At the rev-vdW-DF2 level, monoclinic ordered Ge0.75Si0.25O2 (space group C2/m) shows a cell volume per atom of 9.1 Å3/atom.
At the LDA level, Ba2ScGaO4F2 (space group I4/mmm) (-0.5% biaxial strain in the (110) plane) shows a cell volume per atom of 13.0 Å3/atom.
According to PBE, tetragonal AuCu2AsTe4 (space group P-42m) has a cell volume per atom of 28.8 Å3/atom.
According to LDA, hexagonal MoSb (space group P-6m2) has a cell volume per atom of 18.9 Å3/atom.
According to r2SCAN, monoclinic HfZrTi2O8 (space group C2/m) (+0.5% equibiaxial strain in (100)) has a cell volume per atom of 11.6 Å3/atom.
At the PET-MAD-S 1.6 (machine-learned potential) level, Hf3Ti3CN5 (space group P2/m) shows a cell volume per atom of 10.8 Å3/atom.
At the PET-MAD-S 1.6+D3(BJ) (machine-learned potential) level, trigonal Te (space group P3121) shows a cell volume per atom of 34.9 Å3/atom. Experimentally, it has a volume of 33.94 Å³/atom (diffraction).
At the PBEsol level, trigonal Cs4BiTaBr12 (space group P-3m1) shows a cell volume per atom of 36.6 Å3/atom.
According to LDA, tetragonal ordered Ge0.25Si0.75 (space group P-4m2) has a cell volume per atom of 20.3 Å3/atom.
According to PBE, orthorhombic ordered Zr0.5Ti0.5Si (space group Pmn21) (-4.5% equibiaxial strain in (001)) has a cell volume per atom of 15.3 Å3/atom.
At the rev-vdW-DF2 level, WP (space group I41md) shows a cell volume per atom of 14.6 Å3/atom. Measurements on WP (Pnma) find a volume of 14.39 Å³/atom (diffraction).
At the optB88-vdW level, trigonal InGaSeTe (space group P-3m1) (-1% equibiaxial strain in (0001)) shows a cell volume per atom of 31.1 Å3/atom.
At the PET-MAD-S 1.6 (machine-learned potential) level, trigonal HfW2CN2 (space group P3m1) (under 2 GPa pressure) shows a cell volume per atom of 12.9 Å3/atom.
According to PET-OMAD-S (machine-learned potential), tetragonal HfNb4N5 (space group I4/mmm) (under 6 GPa pressure) has a cell volume per atom of 10.5 Å3/atom.
At the PBEsol level, monoclinic PtCoNi2Si4 (space group Pm) (ε_[010] = -0.8%, uniaxial) shows a cell volume per atom of 12.5 Å3/atom.
According to PBEsol, rhombohedral CdSnP2 (space group R3m) (ε_[0001] = +0.75%, uniaxial) has a cell volume per atom of 25.4 Å3/atom.
At the MACE-MPA-0 (machine-learned potential) level, rhombohedral Ta5Al2C3 (space group R-3m) (-1% equibiaxial strain in (0001)) shows a cell volume per atom of 13.5 Å3/atom.
According to PET-MAD-S 1.6 (machine-learned potential), trigonal ordered Cd0.5Hg0.5Te (space group P3m1) (ordered, space group P3m1, 25% unlike pairs) has a cell volume per atom of 35.4 Å3/atom.
At the PBEsol level, orthorhombic Sr2ZrSnO6 (space group Amm2) shows a cell volume per atom of 13.8 Å3/atom.
At the PET-OMAD-S (machine-learned potential) level, YSc2InN4 (space group Cccm) shows a cell volume per atom of 12.3 Å3/atom.
At the CHGNet 0.3.0 (machine-learned potential) level, cubic YB6 (space group Pm-3m) (+0.75% equibiaxial strain in (111)) shows a cell volume per atom of 9.8 Å3/atom.
At the PBEsol level, orthorhombic ZrPtSi2 (space group Pmc21) shows a cell volume per atom of 16.2 Å3/atom.
At the WC level, TiNb2MoN4 (space group P2/m) shows a cell volume per atom of 10.3 Å3/atom.
According to r2SCAN, ZrWMo2N4 (space group P2/m) has a cell volume per atom of 10.6 Å3/atom.